{"compound": "YInSe3", "space_group": "P3m1", "method": "r2SCAN+rVV10", "rigidity modulus [GPa]": 16.7, "Young's modulus E [GPa]": 43.4, "Poisson's coefficient ν": 0.30, "ρ_calc [g/cm3]": 5.09, "bulk modulus [GPa]": 33.6, "universal anisotropic index": 1.3}
{"compound": "AgCd2GaS4", "space_group": "Pmn21", "method": "r2SCAN", "rigidity modulus [GPa]": 18.6, "Young's modulus E [GPa]": 50.8, "Poisson's coefficient ν": 0.37, "ρ_calc [g/cm3]": 4.69, "bulk modulus [GPa]": 62.7, "universal anisotropic index": 0.20, "expt.": "density = 4.726 g/cm³ (orthorhombic, X-ray density)"}
{"compound": "Ca3Ag4Al7", "space_group": "C2/m", "method": "r2SCAN", "rigidity modulus [GPa]": 36.3, "Young's modulus E [GPa]": 92.9, "Poisson's coefficient ν": 0.28, "ρ_calc [g/cm3]": 4.39, "bulk modulus [GPa]": 69.8, "universal anisotropic index": 0.46}
{"compound": "Nb2Ni3Si", "space_group": "P63/mmc", "method": "r2SCAN", "rigidity modulus [GPa]": 119, "Young's modulus E [GPa]": 304, "Poisson's coefficient ν": 0.27, "ρ_calc [g/cm3]": 8.35, "bulk modulus [GPa]": 223, "universal anisotropic index": 0.01}
{"compound": "BaMg2ZnGa", "space_group": "I4mm", "method": "r2SCAN", "rigidity modulus [GPa]": 22.9, "Young's modulus E [GPa]": 57.3, "Poisson's coefficient ν": 0.25, "ρ_calc [g/cm3]": 4.12, "bulk modulus [GPa]": 37.9, "universal anisotropic index": 0.55}
{"compound": "Sr2YGeS5", "space_group": "Cmc2_1", "method": "r2SCAN", "rigidity modulus [GPa]": 25.7, "Young's modulus E [GPa]": 65.0, "Poisson's coefficient ν": 0.27, "ρ_calc [g/cm3]": 3.74, "bulk modulus [GPa]": 44.2, "universal anisotropic index": 0.90}
{"compound": "K3GeSe3", "space_group": "C2/m", "method": "r2SCAN+rVV10", "rigidity modulus [GPa]": 12.6, "Young's modulus E [GPa]": 31.6, "Poisson's coefficient ν": 0.25, "ρ_calc [g/cm3]": 3.29, "bulk modulus [GPa]": 21.1, "universal anisotropic index": 0.63, "expt.": "K3GeSe3 (phase not stated): density = 3.23 g/cm³ (single crystal, directly measured)"}
{"compound": "Ba2Ag2TeSF2", "space_group": "P4mm", "method": "r2SCAN", "rigidity modulus [GPa]": 23.1, "Young's modulus E [GPa]": 60.3, "Poisson's coefficient ν": 0.30, "ρ_calc [g/cm3]": 6.17, "bulk modulus [GPa]": 50.8, "universal anisotropic index": 0.76}
{"compound": "Sr8P5Te", "space_group": "I-4", "method": "r2SCAN+rVV10", "rigidity modulus [GPa]": 25.0, "Young's modulus E [GPa]": 62.8, "Poisson's coefficient ν": 0.26, "ρ_calc [g/cm3]": 4.02, "bulk modulus [GPa]": 42.9, "universal anisotropic index": 0.42}
{"compound": "cubic potassium hexabromotellurate", "method": "r2SCAN+rVV10", "rigidity modulus [GPa]": 8.3, "Young's modulus E [GPa]": 21.6, "Poisson's coefficient ν": 0.29, "ρ_calc [g/cm3]": 3.80, "bulk modulus [GPa]": 17.4, "universal anisotropic index": 0.34}
{"compound": "niobium phosphide", "space_group": "I4_1md", "method": "r2SCAN", "rigidity modulus [GPa]": 117, "Young's modulus E [GPa]": 292, "Poisson's coefficient ν": 0.25, "ρ_calc [g/cm3]": 6.44, "bulk modulus [GPa]": 194, "universal anisotropic index": 0.34, "expt.": "density = 6.5 g/cm³ (tetragonal, 298 K), bulk modulus = 207 GPa (synchrotron XRD in a diamond anvil cell)"}
{"compound": "Y4Mg3Co2", "space_group": "P2/m", "method": "r2SCAN", "rigidity modulus [GPa]": 24.8, "Young's modulus E [GPa]": 63.2, "Poisson's coefficient ν": 0.28, "ρ_calc [g/cm3]": 4.15, "bulk modulus [GPa]": 46.8, "universal anisotropic index": 0.92}
{"compound": "sodium tetrachlorocobaltate", "space_group": "Pnma", "method": "r2SCAN+U", "rigidity modulus [GPa]": 8.4, "Young's modulus E [GPa]": 22.0, "Poisson's coefficient ν": 0.31, "ρ_calc [g/cm3]": 2.33, "bulk modulus [GPa]": 18.8, "universal anisotropic index": 0.28}
{"compound": "La4Pd3Zn", "space_group": "Pmm2", "method": "r2SCAN", "rigidity modulus [GPa]": 12.2, "Young's modulus E [GPa]": 34.4, "Poisson's coefficient ν": 0.41, "ρ_calc [g/cm3]": 7.46, "bulk modulus [GPa]": 60.8, "universal anisotropic index": 1.3}
{"compound": "Ta2NbGe6", "space_group": "C222", "method": "r2SCAN", "rigidity modulus [GPa]": 118, "Young's modulus E [GPa]": 284, "Poisson's coefficient ν": 0.21, "ρ_calc [g/cm3]": 10.2, "bulk modulus [GPa]": 159, "universal anisotropic index": 0.10}
{"compound": "Zr2TiNi3PdAs4", "space_group": "Pm", "method": "r2SCAN", "rigidity modulus [GPa]": 69.6, "Young's modulus E [GPa]": 180, "Poisson's coefficient ν": 0.29, "ρ_calc [g/cm3]": 7.66, "bulk modulus [GPa]": 142, "universal anisotropic index": 0.11}